ordered PbS0.5Se0.5 (No. 166), strained +4.5% in shear between [1-100] and [0001] / revPBE / theoretical band gap Eg: 0.37 eV [experimental value: unstrained PbS0.5Se0.5 (alloy, Fm-3m): band gap 0.33 eV (300 K)]
Ca2AuGe (No. 38) / LAK (remark: doubtful: it includes the strain energy of another functional's geometry) / E_form: -0.63 eV per atom
PtNi3GeSi3 (Pm) / DFT-LDA / E_form: -0.58 eV per atom
BiFeO3 (BFO) (No. 161), AFM stacking of FM (0001) layers / DFT (PBE) / largest on-site spin moment: 3.639 μB [experimental value: BiFeO3 (R3c): ordered moment 3.75 μB (for Fe)]
PbGe7 (No. 25) / DFT (PBE) / B0: 52 GPa
2H-silicon carbide, +1.5% (10-10) biaxial strain, out-of-plane dimension fixed / HSE06@PBE / theoretical band gap Eg: 3.13 eV [experimental value: unstrained SiC (2H, P63mc): band gap 3.3 eV]
CaMgAsI (No. 25), +3% (001) biaxial strain, out-of-plane dimension fixed / DFT-LDA / theoretical smallest direct gap: 1.146 eV
Li6MnB4O10 (No. 2) / PBE+U / atomic volume: 9.9 Å3/atom
WMo (Cmmm), -2% biaxial strain in the (010) plane / PET-OMat-S (machine-learned potential) / elastic strain energy: 19.62 meV/atom / average of the two in-plane principal stresses (tension taken as positive): -10.23 GPa
Ti2TaWCo8 (P3m1) / PBE+rVV10L / DOS near EF (about ±0.4 eV): 1.492 states/eV per atom / near-EF spin polarization: -8.95 % / largest on-site spin moment: 0.891 μB
galena (lead(II) sulfide), ε = +1.5% along [001], all other strain components zero / GW (G0W0@PBE) / theoretical band gap Eg: 0.68 eV [experimental value: unstrained PbS (Fm-3m): band gap 0.4 eV (298 K)]
AgBiNCl (R3m), at 1.5 GPa / rev-vdW-DF2 / atomic volume: 19.1 Å3/atom
Fe2PtNi (No. 47) / PET-OMat-S (machine-learned potential) / atomic volume: 12.7 Å3/atom
GeSi11 (No. 5) / DFT-LDA / atomic volume: 19.8 Å3/atom
cubic double perovskite Sr2ZnMoO6, [001] axis strained uniaxially by -2% / HSE03 / theoretical smallest direct gap: 3.449 eV
Co2InSb (No. 12), (100) biaxial strain, ε = -3% / vdW-DF-C09 / DOS near EF (about ±0.2 eV): 0.885 states/eV per atom
B3P2N (Cmc21) / SevenNet-l3i5 (machine-learned potential) (remark: doubtful: it relaxed to a cell whose proportions differ from the given one's by over 8%) / minimum optical phonon frequency ω_min at the Γ point (imaginary modes negative): 198.9 cm^-1
Cu3PSe4 (Pmn21), +1% biaxial strain in the (100) plane, other dimensions held / DFT (r2SCAN) / elastic strain energy: 1.891 meV/atom / average of the two in-plane principal stresses (tension taken as positive): 1.637 GPa
Ba2CaTeO6 (No. 87) / PW91 / theoretical smallest direct gap: 2.995 eV
InN (indium(III) nitride) / SevenNet-0 (machine-learned potential) / stiffness matrix element C44: 42.63 GPa / VRH Poisson's ratio: 0.316 / empirically predicted hardness HV: 7.228 GPa / polycrystalline longitudinal elastic wave velocity vl: 5.168 km s⁻¹ / aggregate shear-wave velocity VS: 2.683 km s⁻¹ / Debye temperature (elastic): 354.1 K [experimental value: Knoop hardness 1140 kgf/mm² (wurtzite), Debye temperature 660 K (298 K); InN (P63mc): C44 55 GPa (film, grazing-incidence inelastic x-ray scattering)]
Pd3NiSi4 (No. 146) / DFT (PBEsol) / atomic volume: 13.3 Å3/atom
L12 Pt3In (Pm-3m) / DFT (PBEsol) / DOS near EF (about ±0.2 eV): 0.782 states/eV per atom / average Fermi velocity: 3.809 10⁵ m/s
rutile vanadium dioxide (No. 136), AFM stacking of FM (001) layers / DFT (PBE) / net magnetization: 0.00 μ_B/atom
CdCu3SnSiO8 (No. 160), (0001) biaxial strain, ε = -2% / PET-OMat-S (machine-learned potential) / elastic strain energy: 5.238 meV/atom / average of the two in-plane principal stresses (tension taken as positive): -3.636 GPa